{"formula": "Al₄FeMn₃", "sg": "No. 123", "case": "neutral Al-on-Mn antisite (AlMn) (next to 8 Al and 6 Mn), cell size N_atoms = 32", "xc": "DFT-PBEsol", "mean outward relaxation of the nearest neighbours around the defect [Å]": 0.046, "largest displacement of a host atom [Å]": 0.078}
{"formula": "OZr₃", "sg": "No. 182", "case": "O-site Cl (ClO), 1 out of 6", "xc": "DFT-HSE06", "DOS near E_F (about ±0.4 eV) [states/eV per atom]": 0.483}
{"formula": "Y2Pd2In", "case": "(100) film, about 8 Å thick, with Cu for the outermost Pd", "xc": "vdW-DF2", "work function Φ [eV]": 3.7}
{"formula": "InMnScSe₃", "sg": "No. 63", "xc": "DFT-r2SCAN", "remark": "not the ground state", "DOS near E_F (about ±0.4 eV) [states/eV per atom]": 0.147, "DOS spin polarization near E_F [%]": -55.76, "largest local magnetic moment (spin contribution) [μ_B]": 4.162}
{"formula": "Mo₄NbTa₃", "sg": "No. 123", "case": "Ta-site Ti (TiTa) (site 3 of 3), 1 out of 12", "xc": "DFT-HSE06", "substitution energy E_sub [eV]": 0.6}
{"formula": "CaRh2Ge2", "sg": "I4/mmm", "case": "Na substituting for Ca, 1 in 5", "xc": "DFT-PBEsol", "DOS near E_F (about ±0.4 eV) [states/eV per atom]": 0.344}
{"formula": "Ni₂P₂U", "sg": "No. 139", "case": "neutral Ni monovacancy (VNi), cell size N_atoms = 25", "xc": "DFT-PBEsol", "DOS near E_F (about ±0.4 eV) [states/eV per atom]": 1.327, "DOS spin polarization near E_F [%]": 43.32, "net μ_spin per cell [μ_B]": 8.034, "largest local magnetic moment (spin contribution) [μ_B]": 1.494}
{"formula": "CsIO₃", "sg": "No. 31", "case": "I-site Ge (GeI), 1 out of 6", "xc": "r2SCAN-L", "calculated largest E_g near the Fermi energy [eV]": 3.087, "calculated electronic gap between occupied and empty levels [eV]": 0.565, "expt.": "undoped CsIO3 (R3m): band gap = 4.2 eV (powder)"}